PET-OMAD-S (machine-learned potential) gives Mg3STe2 (P3m1) a bulk modulus B of 39 GPa. MACE-MPA-0 (machine-learned potential) gives intermetallic Pt5Al3 (Cmmm) a bulk modulus B of 214 GPa. PBEsol gives cesium indium bromide (Cs2InBr5) (P4/mmm) a bulk modulus B of 11 GPa. SevenNet-0 (machine-learned potential) predicts that intermetallic YMn3Ga9 (C2/m) has a bulk modulus B of 86 GPa. HSE06+D3(BJ) predicts that P (Pm-3m) has a bulk modulus B of 159 GPa. Experiment gives P (Pm-3m) a bulk modulus of 70.7 GPa (6-coordinate, high-pressure phase). PBEsol predicts that titanium indium arsenide (Ti4InAs3) (P6_3/mmc) has a bulk modulus B of 111 GPa. PBEsol predicts that intermetallic Fe7Ga (I4/mmm) has a bulk modulus B of 153 GPa. PET-OMat-S (machine-learned potential) predicts that Ag2CdSnSe2Te2 (Aem2) has a bulk modulus B of 37 GPa. PET-OMAD-S (machine-learned potential) gives cesium silver oxide (CsAgO) (I4/mmm) (keeping the CsAuO lattice) a bulk modulus B of 27 GPa. PET-OMat-S (machine-learned potential) gives actinium ruthenium cobalt oxide (AcRuCoO6) (P312) a bulk modulus B of 127 GPa. PBEsol gives uranium diantimonide (Pnma) a bulk modulus B of 79 GPa. In experiments on USb2 (tetragonal anti-Cu2Sb type, P4/nmm), the bulk modulus is 68.7 GPa (300 K, powder X-ray diffraction in diamond anvil cell). LDA predicts that intermetallic HfFe5 (F-43m) has a bulk modulus B of 206 GPa. PBEsol gives magnesium copper aluminum telluride (Mg2CuAlTe4) (I-42m) a bulk modulus B of 45 GPa. SevenNet-l3i5 (machine-learned potential) gives hafnium cobalt nickel silicide (Hf3Co2Ni2Si5) (Pmm2) a bulk modulus B of 154 GPa. r2SCAN predicts that intermetallic AuAg2Bi4 (C2/m) has a bulk modulus B of 60 GPa. PBEsol predicts that TiMo2AlC2 MAX phase has a bulk modulus B of 234 GPa. SevenNet-0+D3(BJ) (machine-learned potential) gives C10H6I6N2O2 (P-1) (remark: doubtful: it relaxed to a cell whose proportions differ from the given one's by over 8%) a bulk modulus B of 12 GPa. SevenNet-0 (machine-learned potential) predicts that ScCuOS (R-3m) has a bulk modulus B of 108 GPa. PET-OMat-S (machine-learned potential) gives intermetallic Cu2SnBi (P3m1) a bulk modulus B of 68 GPa. SevenNet-l3i5 (machine-learned potential) gives magnesium palladium gallium oxide (Mg2PdGaO6) (R3) a bulk modulus B of 161 GPa. MACE-MPA-0 (machine-learned potential) gives intermetallic RhCo3Ni (Imm2) a bulk modulus B of 216 GPa. EAM (force field) gives intermetallic FeCo2PtNi4 (Pmmm) a bulk modulus B of 182 GPa. PBEsol predicts that sodium hafnium nitride (NaHf2N3) (P-3m1) has a bulk modulus B of 143 GPa. HSE06 predicts that niobium carbide (P6_3/mmc) has a bulk modulus B of 329 GPa. When NbC (Fm-3m) is measured, the bulk modulus is 300 GPa (ultrasonic).